Simulation summary

[HSE06@PBE] Al2GaPAs2 in Imm2, on the lattice of InAl2PAs2: calculated direct gap Eg,dir = 1.768 eV
[HSEsol] Ba3SiSe in P3m1, on the lattice of Sr3SiSe: calculated direct gap Eg,dir = 0.796 eV
[DFT-HSE06] Ti2ZrHfO8 in I-4: calculated direct gap Eg,dir = 4.961 eV
[DFT-HSE06] BiAuTe2O8 in P2, at 12 GPa (remark: doubtful: the step to a band edge, which was taken from another method's bands, may not hold here): calculated direct gap Eg,dir = 0.558 eV
[HSE06@PBE] molybdenum disulphide, 2D form: calculated direct gap Eg,dir = 2.166 eV
[GW (G₀W₀@PBE)] B1 sodium fluoride, at 2 GPa: calculated direct gap Eg,dir = 11.15 eV [observed: NaF (Fm-3m) at ambient pressure: band gap 11.5 eV]
[HSE06+D3(BJ)] strontium bromide iodide in P4/nmm, at 1.5 GPa: calculated direct gap Eg,dir = 4.132 eV [observed: SrIBr (Pnma) at ambient pressure: optical gap 5.7 eV (78 K)]
[revPBE] β-copper gallium oxide: calculated direct gap Eg,dir = 0.210 eV [observed: optical gap 1.47 eV (at an unstated temperature, by diffuse reflectance, on a powder)]
[TPSS] cesium silver antimony chloride double perovskite in Fm-3m, +3.6% shear strain between [110] and [001]: calculated direct gap Eg,dir = 2.404 eV
[DFT-r2SCAN] γ-HMnO2 in P2_1/c, at 8 GPa: calculated direct gap Eg,dir = 1.177 eV
[DFT-HSE06] TaBiSr2O6 in Pmm2, at 2 GPa: calculated direct gap Eg,dir = 3.169 eV
[SCAN] AlGaIn3N5 in R3m: calculated direct gap Eg,dir = 0.329 eV
[DFT-PBEsol] orthorhombic SnWO4, +1% biaxial strain in the (100) plane: calculated direct gap Eg,dir = 1.028 eV [observed: unstrained SnWO4 (β, P213): optical gap 2.91 eV (powder, microcubes)]
[PBE0] CdHgSe2 in P3m1, +1.5% shear strain between [1-100] and [0001]: calculated direct gap Eg,dir = 1.027 eV
[optB88-vdW] ilmenite-type zinc metastannate: calculated direct gap Eg,dir = 1.617 eV [observed: optical gap 3.7 eV (at an unstated temperature, by optical absorption)]
[GW (G₀W₀@PBEsol)] alpha-lithium nitride, -1% uniaxial strain along [0001]: calculated direct gap Eg,dir = 2.147 eV
[HSE06@PBE] Re2WS6, 2D form: calculated direct gap Eg,dir = 1.140 eV
[DFT-r2SCAN] TaSbO5 in P2/m, +0.8% biaxial strain in the (001) plane: calculated direct gap Eg,dir = 1.557 eV
[PBE0@PBE] cubic zirconium dioxide: calculated direct gap Eg,dir = 6.399 eV [observed: ZrO2 (monoclinic, P21/c): smallest direct gap 5.3 eV (electron energy loss spectroscopy)]
[HSE06@PBE] β-bismuth monoiodide in C2/m, +3% uniaxial strain along [100]: calculated direct gap Eg,dir = 1.053 eV [observed: BiI (C2/m): band gap 0.12 eV (at 316 K, by angle-resolved photoemission, on a single crystal)]
[DFT-r2SCAN] MgZn3S4 in Pmm2, +3% biaxial strain in the (001) plane, other dimensions held: calculated direct gap Eg,dir = 2.475 eV [observed: Zn0.75Mg0.25S (alloy, P63mc): band gap 3.95 eV (film, 300 K, optical transmission)]
[PBE0@PBE] MgCdHf2O6 in R3, +2.25% shear strain between [0001] and [11-20]: calculated direct gap Eg,dir = 6.137 eV
[DFT (LDA)] CuBiSeCl2 in Cmcm, +2.4% biaxial strain in the (001) plane: calculated direct gap Eg,dir = 0.599 eV [observed: unstrained CuBiSeCl2 (Pnma): band gap 1.33 eV (powder, 300 K, diffuse reflectance)]
[DFT-HSE06] AuAgLi3Br5 in Imm2: calculated direct gap Eg,dir = 2.875 eV